GeSiO4 (space group Cmmm), +1.6% biaxial strain in the (001) plane by DFT (PBE) -> V/N 9 Å³/atom
PbRuO4 (space group P-421m), -2% biaxial strain in the (100) plane by DFT (PBEsol) -> E(ε) − E(0) 4.817 meV/atom, average in-plane stress (tensile positive) -3.130 GPa
NbPtS4, 2D sheet, +4.8% biaxial strain in its plane by DFT (PBE) -> E(ε) − E(0) 35.39 meV/atom, average in-plane stress σ2D (+ tensile, − compressive) 3.093 N/m
ordered MnAs0.25P0.75 (space group P-6m2) by MACE-MPA-0 (machine-learned potential) (remark: doubtful: it relaxed to a cell whose proportions differ from the given one's by over 8%) -> formation enthalpy -0.5 eV atom⁻¹
RbBiRu2O6 (space group P4/mmm) by MACE-MPA-0 (machine-learned potential) -> VRH shear modulus G 58.53 GPa, Hill-averaged Young's modulus 156.6 GPa, elastic stiffness coefficient c11 206.2 GPa, elastic stiffness coefficient c12 110.4 GPa, elastic stiffness coefficient c13 136.4 GPa, elastic stiffness coefficient c33 311.1 GPa
ScCu2InO4 (space group P2/m), -1% biaxial strain in the (001) plane by DFT (PBE) -> calculated direct gap Eg,dir 1.296 eV
InTe (space group F-43m) by DFT (PBEsol) -> V/N 41 Å³/atom [experiment: InTe (Fm-3m): volume 29.22 Å³/atom (diffraction)]
KCl by SevenNet-0 (machine-learned potential) -> polycrystalline P-wave velocity 3.399 km/s, vt (polycrystal) 1.864 km/s, θD from elastic constants 194.2 K [experiment: longitudinal speed of sound 4.09 km/s, transverse speed of sound 2.182 km/s (rock salt, 298 K, Hill average from single-crystal elastic constants, ultrasonic pulse), Debye temperature 235 K (calorimetric, limit T to 0 K)]
Nb6PtAu (space group Pm-3), -2.4% biaxial strain in the (001) plane, other dimensions held by rSCAN -> density of states N(E) averaged over approximately EF ± 0.2 eV 1.115 states/eV per atom
InGaAlP3 (space group Pmm2) by SCAN -> mh* (harmonic average over directions) 0.271 m₀
NbSSe, 2D sheet by DFT (PBEsol) (remark: doubtful) -> electron work function 5.9 eV
Hf2CoPd3Si4 (space group C222) by DFT (PBE) -> V/N 15 Å³/atom